Computed values

| Crystal | Symmetry | System | Method | Remark | Volume [Å³ per atom] | expt. |
|---|---|---|---|---|---|---|
| CuPt-ordered Ga₀.₅Al₀.₅As | - | - | DFT (LDA) | - | 22.3 | - |
| ordered Ga₀.₆Al₀.₄P₀.₂As₀.₈ | #160 | +2% uniaxial strain along [0001] | DFT-PBE | - | 23.4 | - |
| hcp Ni | #194 | - | EAM (force field) | - | 10.7 | Ni (Fm-3m): volume 10.94 Å³/atom (diffraction) |
| C1 Si7 | #156 | - | DFT-PBE | - | 17.9 | - |
| Ge1 O4 Ti1 | #65 | - | DFT-PBE | - | 10.3 | - |
| Cl6 Cs1 Rb1 Tl1 Y1 | #216 | - | PET-MAD-S 1.6 (machine-learned potential) | - | 36.4 | - |
| demicheleite-(Cl) (BiSCl) | Pnma | +3% uniaxial strain along [010] | PET-MAD-S 1.6+D3(BJ) (machine-learned potential) | - | 26.0 | unstrained BiSCl (Pnma): volume 25.79 Å³/atom (diffraction) |
| ordered AlP₀.₅As₀.₂₅Sb₀.₂₅ | #25 | - | PET-OMAD-S (machine-learned potential) | - | 23.0 | - |
| alpha-MoB | - | +2% uniaxial strain along [110] | PET-MAD-S 1.6 (machine-learned potential) | - | 10.4 | unstrained MoB (I41/amd): volume 10.23 Å³/atom (diffraction) |
| tetragonal Ru₂Si₃ | - | - | DFT-PBEsol | - | 13.6 | volume 13.47 Å³/atom (diffraction) |
| Cs2O | R-3m | -1% biaxial strain in the (0001) plane | DFT (LDA) | - | 29.3 | unstrained Cs2O (R-3m): volume 33.10 Å³/atom (diffraction) |
| willemite-II Si₃N₄ | #220 | - | PET-OMat-S (machine-learned potential) | - | 9.8 | Si3N4 (P63/m): volume 10.39 Å³/atom (150 K, diffraction) |
| ordered SnS₁.₇₅Se₀.₂₅ | #160 | - | PET-OMAD-S (machine-learned potential) | - | 23.3 | - |
| 3C-SiC | - | -0.75% uniaxial strain along [110] | GFN1-xTB (tight binding) | - | 11.2 | unstrained SiC (F-43m): volume 10.35 Å³/atom (diffraction) |
| N3 Nb1 Zr2 | #71 | +1.2% biaxial strain in the (001) plane | DFT-PBE | - | 11.8 | - |
| ordered Rb₀.₅Na₀.₅PbCl₃ | #123 | at 3 GPa | PBE+D3 | - | 32.5 | - |
| LiCS2 | P21/c | - | DFT-PBEsol | - | 16.8 | - |
| HfCoGa5 | P4/mmm | - | MACE-MPA-0 (machine-learned potential) | - | 16.0 | - |
| Al1 Ga1 Se3 | #167 | - | DFT-PBEsol | - | 21.5 | - |
| Ag1 Bi3 Na2 S6 | #12 | +0.5% biaxial strain in the (001) plane | PET-MAD-S 1.6 (machine-learned potential) | - | 23.5 | - |
| NbSi2C2Sn | P3m1 | - | PET-OMat-S (machine-learned potential) | - | 15.1 | - |
| Co1 Fe1 Ni2 | #216 | at 9 GPa | SevenNet-0 (machine-learned potential) | - | 10.3 | - |
| ordered Cd₀.₅Hg₀.₅SnS₂ | #156 | - | PW91 | doubtful: it relaxed to a cell whose proportions differ from the given one's by over 8% | 28.7 | - |
| Al2 Cu1 Ti3 | #10 | - | EAM (force field) | - | 16.5 | - |
| CdSnSSe | Amm2 | at 6 GPa | PET-OMat-S (machine-learned potential) | - | 22.1 | - |
| Co3 Mo1 Nb1 Ru3 | #6 | - | DFT (r2SCAN) | - | 12.9 | - |
| Al1 As3 Ga5 P3 | #25 | +1% uniaxial strain along [001] | DFT-PBEsol | - | 21.5 | - |
| MgSnCSe | R3m | -1.6% uniaxial strain along [11-20] | MACE-MPA-0 (machine-learned potential) | - | 21.8 | - |
| fluorite-type PbF₂ | - | - | DFT (LDA) | - | 16.2 | volume 18.02 Å³/atom (diffraction) |
| ε-FeSi | P213 | -0.5% biaxial strain in the (111) plane | MACE-MPA-0 (machine-learned potential) | - | 10.7 | - |
| Ge1 Si4 Sn1 | #156 | - | DFT (r2SCAN) | - | 22.8 | - |
| AgPd6AuSn4 | P-3m1 | at 3 GPa | PET-MAD-S 1.6 (machine-learned potential) | - | 17.0 | - |